First-principles data

Te2O5 (space group P21) by the RPA on formation and cohesion (on r2SCAN's orbitals) -> atomisation energy per atom within the random phase approximation (RPA) 3.42 eV atom⁻¹, formation energy E_f at the RPA level -1.03 eV atom⁻¹
LiSb3O4Cl2 (space group #38) by the RPA on formation and cohesion (on r2SCAN's orbitals) -> atomisation energy per atom within the random phase approximation (RPA) 3.68 eV atom⁻¹, formation energy E_f at the RPA level -1.50 eV atom⁻¹
In5Ni (space group #51) by the RPA on formation and cohesion (on r2SCAN's orbitals) -> atomisation energy per atom within the random phase approximation (RPA) 2.84 eV atom⁻¹
Zn5Mn3 (space group #65) by the RPA on formation and cohesion (on r2SCAN's orbitals) -> atomisation energy per atom within the random phase approximation (RPA) 1.67 eV atom⁻¹
Be2Si2As3P (space group #5) by the RPA on formation and cohesion (on r2SCAN's orbitals) -> atomisation energy per atom within the random phase approximation (RPA) 3.74 eV atom⁻¹
HgLi2GeSe4 (space group #121) by the RPA on formation and cohesion (on r2SCAN's orbitals) -> atomisation energy per atom within the random phase approximation (RPA) 2.84 eV atom⁻¹, formation energy E_f at the RPA level -0.76 eV atom⁻¹
Ti6O2N (space group #162) by the RPA on formation and cohesion (on r2SCAN's orbitals) -> atomisation energy per atom within the random phase approximation (RPA) 5.83 eV atom⁻¹
L21 AlTiCo2 by the RPA on formation and cohesion (on r2SCAN's orbitals) -> atomisation energy per atom within the random phase approximation (RPA) 4.54 eV atom⁻¹
LiTaO2 (space group P63/mmc) by the RPA on formation and cohesion (on r2SCAN's orbitals) -> atomisation energy per atom within the random phase approximation (RPA) 6.18 eV atom⁻¹, formation energy E_f at the RPA level -2.574 eV atom⁻¹
BiSeI (space group Pnma) by the RPA on formation and cohesion (on r2SCAN's orbitals) -> atomisation energy per atom within the random phase approximation (RPA) 2.49 eV atom⁻¹, formation energy E_f at the RPA level -0.466 eV atom⁻¹; vs observed: formation enthalpy -103 kJ/mol, or -0.355 eV per atom (at 298 K, by electromotive force measurements)
phosphorus (space group #12) by the RPA on formation and cohesion (on r2SCAN's orbitals) -> atomisation energy per atom within the random phase approximation (RPA) 3.18 eV atom⁻¹, formation energy E_f at the RPA level 0.17 eV atom⁻¹; vs observed: P (phase not stated): cohesive energy 79.2 kcal/mol (298 K); P (red): formation enthalpy -0.191 eV/atom (298 K, relative to white phosphorus)